First-principles data

Cs6OTe2 (space group P-3m1, no. 164) was studied in r²SCAN, where its calculated energy gap equals 2.09 eV. calcium mercury oxide (Ca2HgO3) (space group R-3m, no. 166) (with the lattice vectors of Cd2HgO3) was studied in r²SCAN, where its calculated energy gap equals 2.67 eV. InAl5N4As2 (space group R3, no. 146) ((0001) in-plane biaxial strain of +0.8%) was studied in GW (G₀W₀@r2SCAN), where its calculated energy gap equals 1.93 eV. Within HLE17, CsRbGeCl4 (space group I4mm, no. 107) is found to have a calculated energy gap of 2.54 eV. Within GGA-PBEsol, WPd3 (space group I4/mmm) (at 2.5 GPa) is found to have a calculated energy gap of 0.00 eV. Within GGA-PBEsol, tin lead oxide (Sn3Pb5O12) (space group P1, no. 1) ((001) in-plane biaxial strain of +1%) is found to have a calculated energy gap of 0.79 eV. Within GGA-PBEsol, YRuRhAs2 (space group I-4m2) is found to have a calculated energy gap of 0.00 eV. strontium calcium magnesium antimonide (SrCa2Mg6Sb6) (space group P-31m, no. 162) was studied in BLYP, where its calculated energy gap equals 1.22 eV. Within HISS, calcium gold germanide (CaAu2Ge2) (space group I4/mmm, no. 139) is found to have a calculated energy gap of 0.00 eV. ScBiAs2Se4Te2 (space group Cm, no. 8) was studied in DFT-LDA, where its calculated energy gap equals 0.36 eV. cobalt gallium germanide (Co4Ga3Ge) (space group P4/mmm, no. 123) (+1% uniaxial strain parallel to [110]) was studied in HSE12s, where its calculated energy gap equals 0.00 eV. Within HSE, tantalum zirconium titanium nitride (TaZr3Ti2N6) (space group P-3m1, no. 164) is found to have a calculated energy gap of 0.00 eV. barium hafnium oxide (Ba4Hf3O10) (space group I4/mmm, no. 139) was studied in vdW-DF2, where its calculated energy gap equals 3.66 eV. 1T-HfSe2 (space group P-3m1) (at 3 GPa) was studied in r2SCAN0, where its calculated energy gap equals 1.61 eV. In experiments on HfSe2 (1T octahedral layered, P-3m1) at ambient pressure, the band gap is 1.13 eV. FeRu3Al4 intermetallic (space group P4/mmm, no. 123) was studied in DFT-LDA, where its calculated energy gap equals 0.00 eV. KLaTi2O6 (space group C2/m) was studied in HSE, where its calculated energy gap equals 5.20 eV. B4PAsSb2 (space group Pmm2) (at 2 GPa) was studied in GGA-PBEsol (remark: doubtful: the gap is so narrow that the bands may be crossed or inverted), where its calculated energy gap equals 0.13 eV. Within HSE, perovskite YRuO3 ((010) in-plane biaxial strain of +1.6%) (remark: doubtful) is found to have a calculated energy gap of 1.44 eV. Experimentally, unstrained YRuO3 (Pnma) has a band gap of 0.07 eV (temperature dependence of resistivity). Zr3Ti3SiAs2 (space group P-62m, no. 189) was studied in rSCAN, where its calculated energy gap equals 0.00 eV. Within WC, CaGeN2 (space group I-42d) is found to have a calculated energy gap of 2.63 eV. In2AlBAs4 (space group Amm2, no. 38) ((001) in-plane biaxial strain of +2.25%) was studied in r2SCAN+rVV10, where its calculated energy gap equals 0.00 eV. Al4AsSb3 (space group P-4m2) (-2% uniaxial strain along [100]) was studied in r²SCAN, where its calculated energy gap equals 1.11 eV. Within rMGGAC, CuAu-ordered AgInSe2 (space group P-4m2, no. 115) is found to have a calculated energy gap of 0.89 eV. In the lab, AgInSe2 (I-42d) shows a band gap of 1.24 eV (single crystal, 80 K, optical absorption edge). calcium indium chromium fluoride (CaInCrF6) (space group P312, no. 149) (with the lattice vectors of CaInVF6) was studied in HSE, where its calculated energy gap equals 4.63 eV. Within DD-r2SCANH, Li4Sr3SnGeN6 (space group Cm) is found to have a calculated energy gap of 3.62 eV. MgCu2GeTe4 (space group I-42m, no. 121) (at p = 6 GPa) was studied in HSE, where its calculated energy gap equals 1.05 eV. Within HSE, Zn4HgSeTe4 (space group I-4, no. 82) is found to have a calculated energy gap of 1.63 eV. mercury arsenide (HgAs2) (space group P-3m1, no. 164) was studied in HSE, where its calculated energy gap equals 0.00 eV. Ba3FeBi2O9 (space group P-3m1) was studied in HISS, where its calculated energy gap equals 0.00 eV. Within BEEF-vdW, Si2CGe (space group Fmm2) is found to have a calculated energy gap of 0.00 eV. Within HSE, rock-salt BaO is found to have a calculated energy gap of 3.28 eV. When it is measured, the band gap is 4.2 eV (single crystal). Within HSE, Te3SeO8 (space group C2, no. 5) (at p = 8 GPa) is found to have a calculated energy gap of 4.32 eV.